At the r2SCAN level, SnGe5Si2 (space group Pmm2) shows a calculated lowest direct band-gap energy E_dir of 0.484 eV.

According to HSE06, Sr₂Ag₂MnO₂Se₂ (space group I4/mmm) (remark: doubtful: it includes the strain energy of another functional's geometry) has a ΔEf of -1.61 eV per atom.

At the MACE-MPA-0 (machine-learned potential) level, double perovskite Ba2CdWO6 (space group Fm-3m) shows a shear modulus (VRH average) of 48.86 GPa, a Hill Young's modulus EH of 127.7 GPa, an elastic stiffness constant C11 of 178.0 GPa, an elastic stiffness constant C12 of 76.04 GPa, an elastic stiffness constant C44 of 47.48 GPa and a Hill-averaged Poisson ratio of 0.307.

At the HSE06+D3 level, Ga₄Se₃S (space group P6₃mc) (6 GPa) shows a calculated lowest direct band-gap energy E_dir of 2.148 eV.

According to HSE06, silver aluminum hydride (Ag₂AlH₅) (space group P4/mmm) (remark: doubtful: it includes the strain energy of another functional's geometry) has a ΔEf of 0.43 eV per atom.

According to LDA, cadmium antimonide (CdSb₂) (space group I4₁22) (remark: doubtful: it includes the strain energy of another functional's geometry) has a ΔEf of 0.06 eV per atom.

Experimentally, SiO2 (P3121) has a volume of 12.62 Å³/atom (diffraction). At the r2SCAN level, SiO₂ (silica) (space group C2/m) shows a volume per atom of 8.2 Å3/atom.

According to r2SCAN, ZrTa3Pt2Ge4 (space group Cm) (-0.5% uniaxial strain along [001]) has an average DOS within approximately ±0.2 eV of the Fermi level of 0.350 states/eV per atom, a strain energy of 0.180 meV per atom and a uniaxial stress (tension positive) of -0.606 GPa.

At the SevenNet-0 (machine-learned potential) level, intermetallic NbMo₆Cr (space group Cmmm) shows a lowest Γ-point phonon frequency excluding acoustic modes (imaginary reported as negative) of 87.98 cm-1.

Experimentally, unstrained InSe (rhombohedral, R3m) has a smallest direct gap of 1.35 eV. According to LDA, rhombohedral indium monoselenide ((10-10) plane strained biaxially by +2.4%, remaining dimensions unchanged) has a calculated lowest direct band-gap energy E_dir of 0.245 eV.

According to vdW-DF-C09, MoW₃S₇Te (space group P3m1) (remark: doubtful: the gap is so narrow that the bands may be inverted) has an effective mass of electrons of 0.43 m_0.

According to rev-vdW-DF2, ZrSeTe (space group P6₃mc) has an average DOS within approximately ±0.2 eV of the Fermi level of 0.283 states/eV per atom.

According to MS2, AuCu5 (space group P-62m) has an average DOS within approximately ±0.2 eV of the Fermi level of 0.314 states/eV per atom.

According to PBEsol, monoclinic Ba₂BiTaO₆ has a ΔEf of -2.59 eV per atom.

At the AM05 level, intermetallic CoCu₂Al₄ (space group R-3m) shows an average DOS within approximately ±0.2 eV of the Fermi level of 0.469 states/eV per atom, a spin polarization near EF of -11.49 % and a largest on-site spin moment of 0.605 μB.

At the r2SCAN+SOC level, C₆H₁₂AgN₂O₈ (space group P-1) (8 GPa) (remark: doubtful: the average over energy may be far from the value at the Fermi level itself, and can even change the other way) shows an average DOS within approximately ±0.4 eV of the Fermi level of 0.096 states/eV per atom.

According to r2SCAN, BaSc₂Te₄O₁₂ (space group P-1) (uniaxial strain ∥ [100]: -2.4%) has a median optical transition energy E_med of 7.780 eV, a strain energy of 2.349 meV per atom and a uniaxial stress (tension positive) of -1.680 GPa.

At the MACE-MPA-0 (machine-learned potential) level, Ba3La6CoCu2 (space group P-31c) shows a highest zone-center phonon frequency of the computed cell of 129.5 cm-1 and a total energy with respect to the P-31m configuration with 67% unlike-atom pairs of -6.231 meV per atom.

According to LDA, Na₃TaF₈ (sodium octafluorotantalate) (space group C2/c) ((100) biaxial strain, ε = +1%) has a calculated bandgap energy of 4.81 eV.

At the r2SCAN level, Zr2Ti3Cr (space group R-3m) shows an average DOS within approximately ±0.2 eV of the Fermi level of 1.049 states/eV per atom, a spin polarization near EF of -2.94 % and a largest on-site spin moment of 2.887 μB.

According to r2SCAN, sodium gallium chromium oxide (NaGaCr₂O₈) (space group C2/m) ((100) biaxial strain, ε = +2.4%) has an effective mass of electrons of 2.42 m_0.

At the r2SCAN level, Zn2MnPN4 (space group Amm2) shows a ΔEf of -0.51 eV per atom.

At the r2SCAN+rVV10 level, 3R graphite (carbon) (uniaxial strain ∥ [0001]: -2%) shows a strain energy of 0.644 meV per atom and a uniaxial stress (tension positive) of -0.960 GPa.

At the r2SCAN level, RbPdAu3C6N6 (space group P312) (on the lattice of KPdAu3C6N6) (remark: doubtful: the average over energy may be far from the value at the Fermi level itself, and can even change the other way) shows an average DOS within approximately ±0.4 eV of the Fermi level of 0.330 states/eV per atom.

At the HSE06 level, SrCaAg4Ge2S8 (space group P222) shows a volume per atom of 22.4 Å3/atom.

At the HSE06 level, lanthanum bismuth aluminum oxide (LaBiAl₂O₆) (space group P4/mmm) shows a calculated bandgap energy of 4.31 eV.

At the MACE-MPA-0 (machine-learned potential) level, Na₄SO₅ (space group I4) shows a lowest Γ-point phonon frequency excluding acoustic modes (imaginary reported as negative) of 73.95 cm-1.

At the PET-OMat-S (machine-learned potential) level, intermetallic SrMgZn₂Ga₂ (space group P-3m1) (remark: without LO-TO splitting) shows a top zone-centre optical mode of 193 cm-1.

At the r2SCAN level, In₂BiSbO₈ (space group Immm) shows a calculated bandgap energy of 0.22 eV.

According to PET-OMat-S (machine-learned potential), Mg₂Zn₅Se₂Te₅ (space group R3m) has a shear modulus (VRH average) of 17.95 GPa, a Hill Young's modulus EH of 47.14 GPa, an elastic stiffness constant C11 of 70.82 GPa, an elastic stiffness constant C12 of 30.35 GPa, an elastic stiffness constant C13 of 24.77 GPa and an elastic stiffness constant C33 of 77.22 GPa.

According to PET-OMat-S (machine-learned potential), Ru2PtNiAl4 (space group P4mm) has a lowest Γ-point phonon frequency excluding acoustic modes (imaginary reported as negative) of 75.19 cm-1.

At the Stillinger-Weber (force field) level, CdZn₃S₃Se (space group Amm2) shows a volume per atom of 21.8 Å3/atom.